Calculated properties

Calculations on Mo3Rh2Pt (P3m1) with HSE06 yield a volume of 14.7 Å³ per atom. Calculations on VRh3 (Pm-3m) with PET-MAD-S 1.6 (machine-learned potential) yield a volume of 13.4 Å³ per atom. As measured, VRh3 (Pm-3m) has a volume of 13.66 Å³/atom (diffraction).